Calculated properties

PbSn4Se5 (space group C2/m); DFT-PBEsol; volume per atom: 27 Å3/atom
Au-In-Sn-Bi compound Au2In2SnBi (space group Cm, no. 8); PET-MAD-S 1.6 (machine-learned potential); volume per atom: 25 Å3/atom
alpha-Ti3C2Si, magnesium dopant on a silicon site, substitution level 1/8; DFT-PBEsol; substitution energy: 1.7 eV
Ti-Zn-In compound TiZnIn2 (space group P4/mmm, no. 123), lithium dopant on a zinc site, substitution level 1/8; MACE-MPA-0 (machine-learned potential); substitution energy: -0.5 eV
Fe2Cs2I5Br (space group Cm, no. 8); DFT-r2SCAN; net spin moment: 0.8 Bohr magnetons per atom
lead tin oxide PbSnO3 (space group C2/c, no. 15); DFT-HSE06; calculated width of the largest electronic gap close to EF: 2.848 eV; calculated ε(lowest unoccupied) − ε(highest occupied): 2.848 eV; vs measured: PbSnO3 (Fd-3m): band gap 2.8 eV (powder, UV-vis diffuse reflectance)
hafnium zirconium ruthenium carbide HfZr2Ru9C3 (space group P-3m1, no. 164); DFT-PBEsol; calculated energy gap: 0.0 eV
ordered GaP0.25As0.75 (space group Pm, no. 6), tellurium dopant on an arsenic site (site 5 of 6), substitution level 1/12; OFR2 (remark: doubtful: it includes the strain energy of another functional's geometry); substitution energy: 1.2 eV
ordered Si0.5Ge0.5 (space group P-6m2, no. 187), neutral germanium monovacancy (site 1 of 3), germanium-rich, 36 atoms/cell; optB88-vdW (remark: doubtful: it includes the strain energy of another functional's geometry); defect formation energy: 2.8 eV
Al2GaP2As (space group I-4m2, no. 119); DD-PBE0; calculated width of the largest electronic gap close to EF: 2.166 eV; calculated ε(lowest unoccupied) − ε(highest occupied): 2.166 eV
Bi2Ge2O7 (space group C2/m, no. 12), (110) surface, 11.3 Å thin film; DFT-HSE06; surface formation energy: 0.4 J m⁻²
Hg8BeMgS4Se6 (space group C2, no. 5); r2SCAN50; calculated energy gap: 2.7 eV
LiOH (space group P4/nmm, no. 129), neutral interstitial oxygen, relative to the pure elements, supercell of 48 atoms; PBEsol+D3(BJ) (remark: doubtful: it includes the strain energy of another functional's geometry); defect formation energy: 0.9 eV
yttrium silicide YSi2 (space group P6/mmm, no. 191), iridium dopant on a silicon site, Ir doping level: 6.25%; optB88-vdW; electronic density of states near the Fermi level (within about 0.4 eV): 0.411 states/eV per atom
GeSe2 (space group P4_12_12, no. 92); DFT-PBEsol; heat of formation: -0.2 eV/atom; vs measured: GeSe2 (phase not stated): formation enthalpy -93.2 kJ/mol, or -0.322 eV/atom (single crystal, 298.15 K, mean of two discrepant calorimetric methods, uncertainty 12 kJ/mol, fluorine combustion)
Ir-Cu-Al compound Ir2Cu3Al5 (space group C2/m, no. 12), palladium dopant on a copper site (10-fold site), substitution level 1/12; r2SCAN+SOC (remark: doubtful: it includes the strain energy of another functional's geometry); substitution energy: -0.9 eV
Hf2Co4Ga3 (space group C2/m); TASK; electronic density of states near the Fermi level (within about 0.2 eV): 0.361 states/eV per atom; spin polarisation in the vicinity of the Fermi level: 39.00 %; max. atomic spin moment ms: 1.062 Bohr magnetons
MnFeGe (space group P31m); BEEF-vdW; electronic density of states near the Fermi level (within about 0.4 eV): 0.761 states/eV per atom; spin polarisation in the vicinity of the Fermi level: -36.17 %; max. atomic spin moment ms: 3.081 Bohr magnetons
Sr-Ca-Zn-Ga compound Sr3Ca3Zn4Ga2 (space group P3m1, no. 156); AM05; electronic density of states near the Fermi level (within about 0.4 eV): 0.592 states/eV per atom
SnGa4Mg2GeN8 (space group Amm2, no. 38); DFT-PBEsol; volume per atom: 12 Å3/atom
Ga7P3As4 (space group R3, no. 146); DFT-HSE06; calculated width of the largest electronic gap close to EF: 1.970 eV; calculated ε(lowest unoccupied) − ε(highest occupied): 1.970 eV
potassium silver nickel bromide K2AgNiBr6 (space group R-3, no. 148); mBEEF (remark: doubtful: it includes the strain energy of another functional's geometry); heat of formation: -1.1 eV/atom
ordered ZnGa1.5Al1.5 (space group Immm, no. 71); DFT-PBEsol (remark: doubtful); electronic density of states near the Fermi level (within about 0.2 eV): 0.329 states/eV per atom
Cr-Ir-Ga compound CrIrGa2 (space group Fm-3m, no. 225); WC; net spin moment: 0.7 Bohr magnetons per atom